Computed values

| Crystal | Symmetry | Method | Result | experimental value |
|---|---|---|---|---|
| lithium triborate | P2_12_12_1, No. 19 | r²SCAN | mass density 2.99 g/cm3; energy above the convex hull of competing phases 51 meV atom⁻¹; cohesive energy Ec 6.35 eV per atom | LiB3O5 (Pna21): density 2.47 g/cm³ (single crystal, X-ray density, X-ray diffraction) |
| antimony trioxide | Cmc2_1, No. 36 | r2SCAN+rVV10 | ν of the most intense IR absorption 163 1/cm; IR intensity of the strongest mode 2340 km/mol per formula unit; total integrated infrared absorption intensity per unit volume 55.63 km/mol per Å³; ratio of strongest-line to total infrared intensity (I_max/I_tot) 49 %; frequency of the highest optical mode at q = 0 neglecting LO–TO splitting 744 1/cm | Sb2O3 (Pccn): highest zone-centre phonon 683.3 cm⁻¹ (powder, Raman) |
| In2Po2Te | Cc | r2SCAN+rVV10 | B0 24 GPa | - |
| KAsSe2 | Cc, No. 9 | rev-vdW-DF2 | heat of formation -0.57 eV per atom | - |